| Compound | Symmetry | Case | Method | Result | lab value |
|---|---|---|---|---|---|
| rutile MoO2 | P42/mnm | - | PBEsol+DMFT at 600 K, paramagnetic | DMFT mass enhancement 1.3; DMFT-calculated electronic heat capacity coefficient per f.u. 3.7 mJ/(mol K²); largest DMFT instantaneous local moment m_inst along the spin quantisation axis 1.66 Bohr magnetons; DMFT long-time local moment along one axis in the paramagnetic state, maximum over sites 0.2 Bohr magnetons; paramagnetic DMFT band gap 0.0 eV | - |
| NiSeS | P213 | double counting: fixed, kelvin: 600 | PBEsol+DMFT at 600 K with a fixed double counting, paramagnetic | DMFT mass enhancement 1.8; DMFT-calculated electronic heat capacity coefficient per f.u. 11.0 mJ/(mol K²); DMFT long-time local moment along one axis in the paramagnetic state, maximum over sites 0.4 Bohr magnetons; largest DMFT instantaneous local moment m_inst along the spin quantisation axis 1.12 Bohr magnetons | - |
| Li2RuO3 | C2/m | - | PBEsol+DMFT at 600 K, paramagnetic | DMFT mass enhancement 1.9; DMFT-calculated electronic heat capacity coefficient per f.u. 36.3 mJ/(mol K²); largest DMFT instantaneous local moment m_inst along the spin quantisation axis 1.62 Bohr magnetons; DMFT long-time local moment along one axis in the paramagnetic state, maximum over sites 0.7 Bohr magnetons; paramagnetic DMFT band gap 0.0 eV | Li2RuO3 (monoclinic dimerized honeycomb (valence bond crystal), P21/m): band gap 0.11 eV (single crystal, 300 K, infrared reflectance with Tauc-Lorentz fit) |
| CaCu3V4O12 | Im-3 | - | PBEsol+DMFT at 600 K, paramagnetic | DMFT mass enhancement 3.3; DMFT-calculated electronic heat capacity coefficient per f.u. 117.6 mJ/(mol K²); largest DMFT instantaneous local moment m_inst along the spin quantisation axis 1.61 Bohr magnetons; DMFT long-time local moment along one axis in the paramagnetic state, maximum over sites 0.6 Bohr magnetons; paramagnetic DMFT band gap 0.0 eV | - |
| NiPSe3 | C2/m | double counting: fixed, kelvin: 600 | PBEsol+DMFT at 600 K with a fixed double counting, paramagnetic | DMFT mass enhancement 2.6; DMFT-calculated electronic heat capacity coefficient per f.u. 17.2 mJ/(mol K²); DMFT long-time local moment along one axis in the paramagnetic state, maximum over sites 0.8 Bohr magnetons; largest DMFT instantaneous local moment m_inst along the spin quantisation axis 1.21 Bohr magnetons | - |
| NaTiS2 | R-3m | double counting: fixed, kelvin: 600 | PBEsol+DMFT at 600 K with a fixed double counting, paramagnetic | DMFT mass enhancement 1.6; DMFT-calculated electronic heat capacity coefficient per f.u. 14.6 mJ/(mol K²); DMFT long-time local moment along one axis in the paramagnetic state, maximum over sites 0.5 Bohr magnetons; largest DMFT instantaneous local moment m_inst along the spin quantisation axis 1.58 Bohr magnetons | - |
| RbFeBeAs2 | P42/mmc | double counting: fixed, kelvin: 600 | PBEsol+DMFT at 600 K with a fixed double counting, paramagnetic | DMFT mass enhancement 3.3; DMFT-calculated electronic heat capacity coefficient per f.u. 31.5 mJ/(mol K²); DMFT long-time local moment along one axis in the paramagnetic state, maximum over sites 2.0 Bohr magnetons; largest DMFT instantaneous local moment m_inst along the spin quantisation axis 2.45 Bohr magnetons | - |
| Sr2Cu3O5 | Cmmm | double counting: fixed, kelvin: 600 | PBEsol+DMFT at 600 K with a fixed double counting, paramagnetic | DMFT mass enhancement 3.3; DMFT-calculated electronic heat capacity coefficient per f.u. 32.6 mJ/(mol K²); DMFT long-time local moment along one axis in the paramagnetic state, maximum over sites 0.5 Bohr magnetons; largest DMFT instantaneous local moment m_inst along the spin quantisation axis 0.85 Bohr magnetons | - |
| YTi6Cl16 | Pnnm | - | PBEsol+DMFT at 600 K, paramagnetic | DMFT mass enhancement 1.9; DMFT-calculated electronic heat capacity coefficient per f.u. 108.6 mJ/(mol K²); largest DMFT instantaneous local moment m_inst along the spin quantisation axis 1.58 Bohr magnetons; paramagnetic DMFT band gap 0.0 eV | - |
| CsK2Cu2Cl7 | Ccce | double counting: fixed, kelvin: 600 | PBEsol+DMFT at 600 K with a fixed double counting, paramagnetic | DMFT mass enhancement 1.4; DMFT-calculated electronic heat capacity coefficient per f.u. 9.2 mJ/(mol K²); DMFT long-time local moment along one axis in the paramagnetic state, maximum over sites 0.2 Bohr magnetons; largest DMFT instantaneous local moment m_inst along the spin quantisation axis 0.69 Bohr magnetons | - |
| Na3Fe2N4 | P-1 | - | PBEsol+DMFT at 600 K, paramagnetic | DMFT mass enhancement 1.7; DMFT-calculated electronic heat capacity coefficient per f.u. 25.7 mJ/(mol K²); largest DMFT instantaneous local moment m_inst along the spin quantisation axis 2.08 Bohr magnetons; DMFT long-time local moment along one axis in the paramagnetic state, maximum over sites 0.9 Bohr magnetons; paramagnetic DMFT band gap 0.0 eV | - |
| Na3Fe2CuAs3 | Cmme | double counting: fixed, kelvin: 600 | PBEsol+DMFT at 600 K with a fixed double counting, paramagnetic | DMFT mass enhancement 3.0; DMFT-calculated electronic heat capacity coefficient per f.u. 35.1 mJ/(mol K²); local magnetic moment at long times in dynamical mean-field theory 1.8 Bohr magnetons; DMFT instantaneous local magnetic moment 2.40 Bohr magnetons | - |